Computed values

Cu2CoTi (Pmmm, orthorhombic) by RPBE (remark: doubtful: it includes the strain energy of another functional's geometry) -> formation enthalpy 0.01 eV/atom
cubic Laves phase Mn2Zr, spins alternating (001) planes by r2SCAN -> electronic DOS in a window of about ±0.2 eV centered on the Fermi energy 0.865 states/eV per atom, highest spin magnetic moment among all atomic sites 2.636 μB
ZnMgTe2 (P3m1, trigonal), -1% biaxial strain in the (0001) plane by PBE -> out-of-plane strain ε⊥ for the (0001) orientation 0.641 %
IrNiSi2 (Pmm2), +2% biaxial strain in the (001) plane by PBEsol -> electronic DOS in a window of about ±0.2 eV centered on the Fermi energy 0.298 states/eV per atom, average electron speed at the Fermi level 5.284 10⁵ m/s, E_strained − E_unstrained 10.52 meV per atom, mean in-plane stress (negative in compression) 6.775 GPa
Rb3CsH4 (Pm-3m, cubic), +1.5% uniaxial strain along [110], other dimensions held by PBEsol -> average nearest-neighbor distance 3.016 angstrom, minimum first-shell distance around Rb 3.016 angstrom, maximum distance from Rb to its first-shell neighbors 3.039 angstrom
SnGeS2, freestanding sheet, -1.5% uniaxial strain in its plane, at right angles to a shortest lattice vector by PBE -> ionization potential 4.78 eV
W2SSe3 (P3m1, trigonal), +0.5% uniaxial strain along [1-100] by SevenNet-l3i5+D3(BJ) (machine-learned potential) -> E_strained − E_unstrained 0.182 meV per atom, σ_uniaxial (tensile > 0) 0.632 GPa
In3ScO6 (Cm, monoclinic) by PBEsol -> average distance from the In site to the atoms in its nearest-neighbour shell 2.144 angstrom
Zn4S2SeTe (P3m1, trigonal) by PBE (remark: doubtful: the gap is so narrow that the bands may be inverted) -> hole conductivity effective mass (directional harmonic mean) 0.235 m0
TiZr (Pm-3m, cubic), at 10 GPa by PBE -> average volume per atom 18.3 Å³/atom
CrCl2 (Pnn2, orthorhombic), -2.4% biaxial strain in the (001) plane by PBEsol -> net spin moment 0.00 μB per atom
spinel Sn3N4 by HSE06 -> theoretical lowest direct band-gap energy E_dir 1.583 eV [experiment: band gap 1.55 eV (γ, spinel)]
Mo2WNbGe8 (Pmmm, orthorhombic), +2% uniaxial strain along [100] by PBE -> theoretical energy band gap 0.00 eV
BiCuSCl2 (Cmcm, orthorhombic), +2% uniaxial strain along [100], other dimensions held by PET-OMat-S+D3(BJ) (machine-learned potential) -> E_strained − E_unstrained 1.773 meV per atom, σ_uniaxial (tensile > 0) 1.321 GPa
VRb4S4 (P-43m, cubic) by HSE06 -> net spin moment 0.11 μB per atom
CoBr2, freestanding sheet by LDA -> lowest optical-branch frequency at the BZ center (negative for an imaginary mode) 92.03 cm-1
PbAl (R-3m, rhombohedral) by r2SCAN -> theoretical energy band gap 0.00 eV
Cu2ZrP2 (P-3m1), -1.2% uniaxial strain along [0001] by PBEsol+SOC -> electronic DOS in a window of about ±0.2 eV centered on the Fermi energy 0.139 states/eV per atom
AlB2-type TaB2 (P6/mmm, hexagonal) by PBE -> average volume per atom 9.2 Å³/atom [experiment: volume 8.98 Å³/atom (diffraction)]
AlIn2As2Sb (Imm2, orthorhombic) by AM05 (remark: without LO-TO splitting) -> ω_max(Γ) 331 cm-1
AlInGaScO6 (Cm, monoclinic), -0.8% uniaxial strain along [010] by PET-MAD-S 1.6 (machine-learned potential) -> average volume per atom 11.7 Å³/atom
WMoSe4 (P-6m2), +1.2% biaxial strain in the (0001) plane by PBE+D3(BJ) -> out-of-plane strain ε⊥ for the (0001) orientation -0.463 %
HgCo3C (Pm-3m, cubic) by MACE-MPA-0 (machine-learned potential) -> lowest optical-branch frequency at the BZ center (negative for an imaginary mode) 114.5 cm-1
CaTaO3 (I4/mcm), on the lattice of CaRuO3 by PBE -> electronic DOS in a window of about ±0.2 eV centered on the Fermi energy 0.286 states/eV per atom
InBi (P63mc) by PBE -> density ρ 6.686 g/cc, average nearest-neighbor distance 2.963 angstrom, a-axis length 4.836 angstrom, c-axis length 7.941 angstrom, mean bond length between the Bi site and its 4 nearest neighbours 2.967 angstrom
GaAlN2 (Pmn21) by LDA -> formation enthalpy -1.29 eV/atom
PdTe2 (P-3m1) by r2SCAN -> lowest optical-branch frequency at the BZ center (negative for an imaginary mode) 72.75 cm-1
Zn4Mn (Im-3m, cubic), +1% uniaxial strain along [001] by PBEsol (remark: not the ground state) -> density ρ 5.841 g/cc, average nearest-neighbor distance 2.445 angstrom, minimum first-shell distance around Zn 2.445 angstrom, maximum distance from Zn to its first-shell neighbors 2.445 angstrom, mean transverse strain ε_trans -0.500 %
WReS4 (P-6m2, hexagonal), on the lattice of TaWS4 by PBE+D3(BJ) -> average nearest-neighbor distance 2.408 angstrom, mean bond length between the Re site and its 6 nearest neighbours 2.390 angstrom
HgCdTe2 (P3m1, trigonal), P3m1 order with 12% unlike pairs by Stillinger-Weber (force field) -> average volume per atom 33.8 Å³/atom
AlIn5N6 (P-4m2, tetragonal), +2.25% biaxial strain in the (001) plane by r2SCAN -> average volume per atom 14.8 Å³/atom
Ti2BiKO6 (Fm-3m, cubic), at 6 GPa by r2SCAN -> theoretical energy band gap 2.06 eV [experiment: K0.5Bi0.5TiO3 (alloy, P4mm) at ambient pressure: optical gap 3.01 eV (ceramic, direct-gap Tauc plot, UV-visible Tauc plot)]